First-principles data

VInO2 (R-3m) by HSE06 (remark: doubtful: the cells may be in different spin or electronic states, so their differences needn't come from the stated change) => cell volume per atom 12.9 Å³ per atom
Zn2SSe (R3m) by PBEsol+U => cell volume per atom 20.3 Å³ per atom
orthorhombic Ti4PtAg (#65) by r2SCAN+rVV10 => cell volume per atom 16.2 Å³ per atom
orthorhombic Ta3TiV2Cu2 (#25) by SevenNet-0 (machine-learned potential) => cell volume per atom 15.6 Å³ per atom
SnZrI4Cl2 (P-1) by r2SCAN => cell volume per atom 37.8 Å³ per atom
rhombohedral Cs2SeN2 (#166) by PBEsol => cell volume per atom 29.5 Å³ per atom
rhombohedral Ca3GeN3 (#148) by r2SCAN+SOC => cell volume per atom 16.1 Å³ per atom
orthorhombic LaAuGaAl2 (#44) by MACE-MPA-0 (machine-learned potential) => cell volume per atom 21.0 Å³ per atom
monoclinic ordered Sn0.4Si0.6 (#12) by r2SCANh => cell volume per atom 25.2 Å³ per atom
monoclinic SrAg2GaSn (#5) by HSE06 => cell volume per atom 23.9 Å³ per atom
orthorhombic Ti6Cd2Cu (#69), +2.25% uniaxial strain along [010] by r2SCAN => cell volume per atom 17.2 Å³ per atom
trigonal Cd2Mn2SeTe3 (#156) by PET-OMat-S (machine-learned potential) (remark: not the ground state) => cell volume per atom 32.4 Å³ per atom
cubic CsRbCdZnF6 (#216) by HSE06 => cell volume per atom 16.2 Å³ per atom
rhombohedral KOsF6 (#148) by PBEsol => cell volume per atom 15.4 Å³ per atom; vs experiment: volume 15.14 Å³/atom (diffraction)
NaTaN2 (R-3m) by r2SCAN => cell volume per atom 11.9 Å³ per atom
SrAg2SiSSe3 (P1) by r2SCAN+SOC => cell volume per atom 24.4 Å³ per atom
rhombohedral ordered Hg0.2Zn0.8Te (#160), +3% uniaxial strain along [1-100] by Stillinger-Weber (force field) => cell volume per atom 29.6 Å³ per atom
SnGe3C2 (Cm), at 8 GPa by SevenNet-0 (machine-learned potential) (remark: doubtful: it relaxed to a cell whose proportions differ from the given one's by over 8%) => cell volume per atom 15.5 Å³ per atom
trigonal BaMgAg2V2O8 (#147) by r2SCAN => cell volume per atom 13.5 Å³ per atom
hexagonal Sc3ZnIn3Si2 (#189) by r2SCAN => cell volume per atom 19.7 Å³ per atom
cubic ordered ZnTe0.25Se0.75 (#215) by Stillinger-Weber (force field) => cell volume per atom 24.3 Å³ per atom
orthorhombic Y2Ni2Sn (#71) by r2SCAN+rVV10 => cell volume per atom 19.6 Å³ per atom
zinc-blende BeS (F-43m), -2% biaxial strain in the (110) plane by PET-OMat-S (machine-learned potential) => cell volume per atom 14.1 Å³ per atom
cubic Ti2TaCd (#225) by MACE-MPA-0 (machine-learned potential) => cell volume per atom 17.5 Å³ per atom
monoclinic Sc2InP (#12) by PET-OMat-S (machine-learned potential) => cell volume per atom 22.1 Å³ per atom
monoclinic Ba2SnS3 (#15) by r2SCAN => cell volume per atom 30.8 Å³ per atom
NiZn5 (R32) by r2SCAN+rVV10 => cell volume per atom 12.8 Å³ per atom
rhombohedral PbGe2Si7 (#160) by PBEsol => cell volume per atom 22.1 Å³ per atom
tetragonal Nb4Mn (#87), +1% biaxial strain in the (001) plane by PBEsol => cell volume per atom 16.3 Å³ per atom
B1 MgS by r2SCAN => cell volume per atom 17.5 Å³ per atom; vs experiment: volume 17.61 Å³/atom (diffraction)
cinnabar (HgS) (#154), -4.5% biaxial strain in the (10-10) plane by rev-vdW-DF2 => cell volume per atom 23.4 Å³ per atom; vs experiment: unstrained HgS (P3221): volume 23.55 Å³/atom (diffraction)
orthorhombic CsInBr3 (#44), -1.5% biaxial strain in the (001) plane by SevenNet-0 (machine-learned potential) => cell volume per atom 47.4 Å³ per atom